Calculated properties

Q: What does PET-OMat-S (machine-learned potential) give for ordered Cd₀.₅Mg₀.₅Te in P3m1?
A: The volume is 35 Å³ per atom.

Task: estimate the DFT (PBE) result for CdHg₅S₆ in Pm.
Answer: volume 27 Å³ per atom

Task: estimate the SevenNet-0 (machine-learned potential) result for rhombohedral BaTiO₃.
Answer: volume 14 Å³ per atom
When it is measured, the volume is 12.83 Å³/atom (diffraction).

Q: What does DFT (PBE) give for Cu₃NbSe₂S₂ in Cmm2?
A: The volume is 22 Å³ per atom.

Q: What does rigid-ion Morse (force field) give for BaCaTi₂O₆ in P4/mmm (at a pressure of 4 GPa)?
A: The volume is 12 Å³ per atom.

Task: estimate the DFT (PBEsol) result for ordered Sc₀.₆Al₀.₄N in I4/mmm.
Answer: volume 10 Å³ per atom

Q: What does PET-MAD-S 1.6 (machine-learned potential) give for In2Al2As3P in Pm?
A: The volume is 25 Å³ per atom.

Task: estimate the MACE-MPA-0 (machine-learned potential) result for hexagonal Pr₂O₃.
Answer: volume 16 Å³ per atom
Experiment gives Pr2O3 (P321) a volume of 15.40 Å³/atom (diffraction).